Simulation summary

Formula & Symmetry & System & Method & Computed smallest direct gap [eV] & experiment \\
\hline
ordered Sc$_{0.75}$Ga$_{0.25}$N & C2/m & - & DFT-PBEsol & 1.250 & - \\
2H-SiC & P63mc & +2% biaxial strain in the (0001) plane & GW (G0W0@PBE) & 4.665 & unstrained SiC (3C, F-43m): smallest direct gap 6.0 eV (298 K) \\
CdZnSn$_2$O$_6$ & R3 & (0001) in-plane biaxial strain of +1%, no out-of-plane cell relaxation & DFT-PBE & 1.063 & - \\
HfGeO$_4$ & Cmmm & - & PBE0@PBE & 4.304 & - \\
TlGaSSe & - & two-dimensional crystal & r2SCAN+D3(BJ) & 0.752 & - \\
cubic CsSnBr$_3$ & - & +2.4% (111) biaxial strain & DFT-HSE06 & 0.597 & - \\
BeTeO$_4$ & I$\bar{4}$ & - & rSCAN & 3.773 & - \\
ZrTiO4 & P-4m2 & at 2 GPa & DFT-HSE06 & 4.034 & ZrTiO4 (alloy, Pbcn) at ambient pressure: band gap 3.65 eV (diffuse reflectance at room temperature) \\
Sc2InAlN4 & R3m & - & DFT-PBEsol & 1.526 & - \\
CaMgGe & F$\bar{4}$3m & - & HSEsol & 1.698 & - \\
CuPF4 & R-3m & - & HSE03 & 1.437 & - \\
Pb$_2$SnTiO$_6$ & Amm2 & - & DFT-PBEsol & 2.208 & - \\